First-principles data

DFT-PBE gives CoPdGe2 (space group P21, #4) (remark: doubtful: it includes the strain energy of another functional's geometry) a formation energy of -0.15 eV/atom.
DFT-PBE predicts that BAlPSb (space group P3m1, #156) (at 4 GPa) has a volume of 19.0 Å³/atom.
PET-OMAD-S (machine-learned potential) gives cubic AlSb a volume of 29.1 Å³/atom. In experiments on it, the volume is 28.86 Å³/atom (diffraction).
DFT-PBEsol gives K2NiF4-type Ba2RuO4 (space group I4/mmm) (+1% uniaxial strain along [100]) a volume of 14.9 Å³/atom.